Simulation summary

Calculations on the iron cobalt tin nitride Fe₂CoSnN (P4/mmm, no. 123) with DFT-PBEsol yield a density of states within about 0.4 eV of the Fermi level of 0.910 states/eV per atom, a spin polarisation near the Fermi level of -16.97 % and a largest spin moment on one atom of 1.410 μB.
Calculations on a neutral Se vacancy (site 5 of 6) in TaMo3Se6Te2 (P1) (24-atom cell) with r²SCAN+rVV10 yield a density of states within about 0.4 eV of the Fermi level of 0.149 states/eV per atom.
Calculations on the barium magnesium fluoride BaMgF₄ (Cmcm, no. 63) with mBJ yield a calculated widest gap near the Fermi level of 9.720 eV and a calculated gap between filled and empty levels of 9.720 eV. As measured, BaMgF4 (Cmc21) has an optical gap of 9.5 eV (absorption onset from transmission and excitation spectra).
Calculations on the magnesium tin oxide MgSnO₂ (Aem2, no. 39) with rVV10 yield a lattice constant a of 10.20 Å, a lattice constant b of 4.497 Å and a lattice constant c of 5.039 Å.